Within PBE0, tetraberyllium boride (Be4B) (#129) is found to have a unit cell dimension a of 3.338 Å and a c of 7.005 Å. Experimentally, it has a = 3.369, c = 7.05 Å (diffraction). europium oxysulfate (Eu2O2(SO4)) (#15) was studied in r²SCAN0, where its unit cell dimension a equals 13.752 Å, its b lattice parameter equals 4.162 Å, its c equals 8.066 Å and its β equals 107.41 °. Within LAK, C15 ScAl2 (Fd-3m) is found to have a unit cell dimension a of 7.571 Å. Measurements on it find a = 7.58 Å (Cu2Mg type). Within revTPSS, rhombohedral CsGeBr3 (R3m) is found to have a unit cell dimension a of 7.958 Å and a c of 10.007 Å. In experiments on it, a = 7.899, c = 9.998 Å (powder X-ray diffraction). Within RPBE, zircon (ZrSiO4) is found to have a unit cell dimension a of 6.732 Å and a c of 6.053 Å. In the lab, it shows a = 6.6, c = 5.98 Å (zircon). vacancy-ordered double perovskite Rb2SnBr6 (Fm-3m) was studied in r²SCAN0, where its unit cell dimension a equals 10.729 Å. In experiments on Rb2SnBr6 (Fm-3m), a = 10.6 Å (J1_1 (K2PtCl6 type), diffraction). mohite (dicopper tin trisulfide) was studied in B3LYP, where its unit cell dimension a equals 6.802 Å, its b lattice parameter equals 11.802 Å, its c equals 6.817 Å and its β equals 109.37 °. When Cu2SnS3 (Cc) is measured, a = 6.65, b = 11.53, c = 6.66 Å (powder, on the paper's own axes). wolframite indium tantalate was studied in PBE+D3, where its unit cell dimension a equals 4.859 Å, its b lattice parameter equals 5.838 Å, its c equals 5.192 Å and its β equals 91.31 °. Measurements on it find a = 4.826, b = 5.775, c = 5.155 Å (wolframite, powder XRD, on the paper's own axes). Br9Rb3Sb2 (#164) was studied in DFT-PBEsol, where its unit cell dimension a equals 7.759 Å and its c equals 9.589 Å. When it is measured, a = 7.939, c = 9.718 Å (diffraction). Within vdW-DF3-opt2, tetragonal tungsten disilicide is found to have a unit cell dimension a of 3.221 Å and a c of 7.850 Å. Experimentally, it has a = 3.2, c = 7.81 Å (C11b). chalcopyrite lithium gallium telluride was studied in RPBE, where its unit cell dimension a equals 6.509 Å and its c equals 12.147 Å. In experiments on it, a = 6.338, c = 11.701 Å (chalcopyrite, 300 K, powder XRD). hafnium indium carbide MAX phase was studied in PBE0, where its unit cell dimension a equals 3.316 Å and its c equals 14.808 Å. In the lab, it shows a = 3.309, c = 14.723 Å (powder). Within B3LYP, tetragonal AuBr3Cs perovskite (#139) is found to have a unit cell dimension a of 8.191 Å and a c of 12.106 Å. As measured, it has a = 7.759, c = 11.308 Å (tetragonal distorted perovskite, powder X-ray diffraction). α-cesium chloride was studied in BEEF-vdW, where its unit cell dimension a equals 4.276 Å. Experimentally, it has a = 4.118 Å (CsCl type). neodymium orthoferrite (NdFeO3) (#62) was studied in revPBE+D3, where its unit cell dimension a equals 5.661 Å, its b lattice parameter equals 7.768 Å and its c equals 5.440 Å. In experiments on NdFeO3 (Pnma), a = 5.589, b = 7.762, c = 5.449 Å (293 K, diffraction, on the paper's own axes). topaz-OH (Al2H2O6Si) (#62) was studied in r²SCANh, where its unit cell dimension a equals 8.935 Å, its b lattice parameter equals 8.507 Å and its c equals 4.659 Å.